First-principles data

RbPb2Cl5 (P21/c), on the r2SCAN+rVV10 structure by r2SCANh → computed bandgap 4.67 eV [lab value: band gap 4.83 eV (monoclinic)]
orthorhombic Cu2Y (Imma, no. 74) by HSEsol → elastic stiffness constant C33 129 GPa, elastic stiffness constant C44 17.5 GPa, elastic stiffness constant C66 4.4 GPa
NaAsSe2 (Pbca) by rev-vdW-DF2 → cell volume per atom 26.1 A^3/atom [lab value: volume 26.13 Å³/atom (diffraction)]
B19 TiPt (Pmma) by rVV10 → local spin moment on Ti 0.00 Bohr magnetons
Tl2Te3 (Cc), on the r2SCAN+rVV10 structure by mTASK → computed direct gap E_g^dir 1.26 eV [lab value: Tl2Te3 (C2/c): band gap 0.68 eV]
Rb2CuCl4 (Cmce) by optB88-vdW → shear modulus (isotropic average) 8.28 GPa, effective isotropic Young modulus Y 21.8 GPa, Poisson's ratio of a randomly oriented polycrystal 0.314, elastic stiffness constant C11 47.0 GPa, elastic stiffness constant C12 13.4 GPa, elastic stiffness constant C13 13.4 GPa
α-diniobium carbide (Pnma, no. 62) by revPBE+D3 → formation energy from the elements -0.52 eV/atom [lab value: Nb2C (phase not stated): formation enthalpy -195 kJ/mol (298 K)]
cubic potassium tantalate (Pm-3m, no. 221) by PBE → bulk elastic modulus 188 GPa [lab value: bulk modulus 230 GPa]